Simulation summary

* Al4HfZrC5 (space group R3m), +2.4% biaxial strain in the (0001) plane: PBEsol lattice parameter along the a axis 3.401 Å, cell parameter along the c axis 40.33 Å, crystal density 5.398 g/cm3, mean nearest-neighbour distance 2.101 Å, shortest Zr nearest-neighbour distance 2.376 Å, longest Zr–X distance (X = first-shell neighbor) 2.390 Å
* ScPb2SbO6 (space group Fm-3m), +3% (001) biaxial strain: SevenNet-l3i5 (machine-learned potential) elastic strain energy 19.86 meV per atom, direction-averaged in-plane stress σ_ip (positive for tension) 7.318 GPa
* La4310 (space group I4/mmm), under biaxial strain of +1.6% in the (001) plane, other dimensions fixed: PBEsol (remark: doubtful) spin polarization near E_F -15.18 %, maximum local spin moment 0.270 Bohr magnetons
* B2NP (space group P3m1): HSEsol theoretical VBM–CBM gap 1.1 eV
* InGaAl2N4 (space group Pm), -2.4% (010) biaxial strain: PET-MAD-S 1.6 (machine-learned potential) elastic strain energy 15.82 meV per atom, direction-averaged in-plane stress σ_ip (positive for tension) -8.944 GPa
* Sr3HfTi2O9 (space group P4/mmm): r2SCAN (remark: doubtful: it includes the strain energy of another functional's geometry) formation enthalpy -3.6 eV per atom
* Ag3Cu3SnSb (space group Pmm2), at 4 GPa: PBE theoretical VBM–CBM gap 0.0 eV
* trigonal selenium (space group P3221), under +6.75% shear between [1-100] and [0001]: LDA (remark: doubtful: the gap is so narrow that the bands may be inverted) effective mass of electrons 0.08 m0
* Mo3ReS8 (space group Imm2), +1.5% [100] uniaxial strain: PBE+D3(BJ) lattice parameter along the a axis 3.180 Å, cell length b 24.01 Å, cell parameter along the c axis 5.435 Å, crystal density 5.846 g/cm3, mean nearest-neighbour distance 2.391 Å, shortest Mo nearest-neighbour distance 2.396 Å
* lutetium scandate (space group C2/m): MACE-MPA-0 (machine-learned potential) formation enthalpy -3.7 eV per atom
* MgZn (space group P-6m2), +0.75% biaxial strain in the (0001) plane: PBE DOS near E_F (about ±0.2 eV) 0.295 states/eV per atom, average Fermi velocity 11.09 10⁵ m/s
* K2PtH4 (space group I4/mmm), ε = -2.4% along [100], all other strain components zero: HSE06@PBE theoretical VBM–CBM gap 3.8 eV
* GaInBN3 (space group P3m1): r2SCAN+SOC (remark: doubtful: it includes the strain energy of another functional's geometry) formation enthalpy -0.1 eV per atom
* LuSi (space group Cmcm): r2SCAN (remark: doubtful) crystal density 8.503 g/cm3, mean nearest-neighbour distance 2.665 Å, lattice parameter along the a axis 4.139 Å, cell parameter along the c axis 3.745 Å, mean distance between the lutetium site and the 7 closest atoms 2.918 Å [expt.: density = 8.461 g/cm³ (X-ray), a = 4.15, c = 3.75 Å (on the paper's own axes)]
* PtSSe, free-standing 2D crystal, ε_biax = -1.5% in plane: LDA ionization potential (IP) 6.1 eV
* TaZrC2 (space group P4/mmm): PBE crystal density 10.22 g/cm3, mean nearest-neighbour distance 2.283 Å, lattice parameter along the a axis 3.247 Å, cell parameter along the c axis 4.566 Å, mean distance between the tantalum site and the 6 closest atoms 2.292 Å
* NiAs-type MoN (space group P63/mmc), +2.25% uniaxial strain along [0001]: r2SCAN DOS near E_F (about ±0.2 eV) 0.469 states/eV per atom, average Fermi velocity 7.243 10⁵ m/s
* Mg5Zn2O7 (space group C2/m): PBEsol hole eff. mass (directional harmonic avg.) 2.149 m0, VRH shear modulus G 105.5 GPa, VRH-averaged elastic modulus E 261.0 GPa, polycrystalline Poisson's ratio ν (Hill average) 0.237, v_L (polycrystal) 8.181 km s⁻¹
* Ga2TeSe (space group P-6m2): PET-OMat-S+D3(BJ) (machine-learned potential) (remark: without LO-TO splitting) highest phonon wavenumber at q = 0 (without LO–TO splitting) 287 cm-1
* LaBiAl2O6 (space group R32): revPBE theoretical minimum vertical band gap 2.789 eV
* In2Ga2Se3Te (space group P3m1), -3% (0001) biaxial strain: PBE+D3(BJ) volume per atom 27 Å³ per atom
* trigonal Te (space group P3221): PBEsol VRH shear modulus G 23.54 GPa, VRH-averaged elastic modulus E 58.15 GPa, elastic stiffness coefficient c11 53.90 GPa, elastic stiffness coefficient c12 13.11 GPa, elastic stiffness coefficient c13 33.78 GPa, elastic stiffness coefficient c33 88.40 GPa [expt.: shear modulus = 15.7 GPa (A8), Young's modulus = 40 GPa (hexagonal), C11 = 34.4 GPa (trigonal, single crystal, 298 K), C12 = 8.6 GPa (trigonal, single crystal, constant electric field), C13 = 25.7 GPa (single crystal), C33 = 71.7 GPa (single crystal)]
* Ni9Al2Ge (space group P4/mmm): LDA (remark: doubtful: it includes the strain energy of another functional's geometry) formation enthalpy -0.4 eV per atom
* MgPbSSe (space group R3m): PBE formation enthalpy -0.9 eV per atom